DFT results

Within HSE06, AlNa3Te3 in No. 15 is found to have a theoretical minimum direct band gap of 3.00 eV.

GaAlPSe in R3m was studied in optB86b-vdW, where its theoretical minimum direct band gap equals 1.23 eV.

Within HSE06, PbNa2Cl6 in No. 149 is found to have a theoretical minimum direct band gap of 2.55 eV.

Within HSE06, AlCsS2 in No. 122 is found to have a theoretical minimum direct band gap of 4.65 eV.

Within r2SCAN, VK3O4 in No. 62 is found to have a theoretical minimum direct band gap of 4.46 eV.

Within HSE06, InSr3P3 in No. 62 is found to have a theoretical minimum direct band gap of 1.44 eV.

Within HSE06, ZrNF in No. 14 is found to have a theoretical minimum direct band gap of 3.77 eV.

chalcopyrite AlCuS2 in No. 122 was studied in HSE06, where its theoretical minimum direct band gap equals 3.15 eV, its ρ equals 3.44 g/cc and its energy above the convex hull of competing phases equals -89 meV atom⁻¹. In experiments on it, the band gap is 3.49 eV (chalcopyrite, direct) and the density is 3.47 g/cm³ (chalcopyrite).

ThNF in No. 166 was studied in HSE06, where its theoretical minimum direct band gap equals 3.28 eV. In experiments on it, the band gap is 3.0 eV (approximate experimental value).

Re3In2Se6 in No. 15 was studied in HSE06, where its theoretical minimum direct band gap equals 1.54 eV.

Within HSE06+D3, ThNI in No. 166 is found to have a theoretical minimum direct band gap of 2.84 eV and a ρ of 8.25 g/cc.

Within HSE06, RhAgRb2Cl6 in No. 164 is found to have a theoretical minimum direct band gap of 2.86 eV.

KNdTi2O6 in Amm2 was studied in r2SCAN (remark: 4f levels left out), where its theoretical minimum direct band gap equals 2.86 eV.

Within HSE06, K2CdBr2F2 in I4/mmm is found to have a theoretical minimum direct band gap of 4.67 eV.

Within HSE06, TiP2S6 in Fdd2 is found to have a theoretical minimum direct band gap of 2.32 eV.

vacancy-ordered double perovskite Rb2ZrI6 in Fm-3m was studied in HSE06, where its theoretical minimum direct band gap equals 2.54 eV.

Within HSE06, Cu3K3Se2S in No. 59 is found to have a theoretical minimum direct band gap of 1.67 eV.

MgCu2S2 in No. 92 was studied in HSE06, where its theoretical minimum direct band gap equals 3.18 eV.

Within HSE06, Ca3O4H2 in No. 166 is found to have a theoretical minimum direct band gap of 5.94 eV.

Within HSE06, baddeleyite-type ScOF is found to have a theoretical minimum direct band gap of 6.53 eV.

Within HSE06+D3, CdThAsN in No. 166 is found to have a theoretical minimum direct band gap of 1.32 eV, a ρ of 9.03 g/cc and an energy above the convex hull of competing phases of -58 meV atom⁻¹.

Within r2SCAN, CuMgP in No. 62 is found to have a theoretical minimum direct band gap of 1.08 eV.

NaLi3Cl4 in Pm-3m was studied in HSE06, where its theoretical minimum direct band gap equals 7.30 eV.

BaCsP7 in No. 11 was studied in HSE06, where its theoretical minimum direct band gap equals 2.34 eV.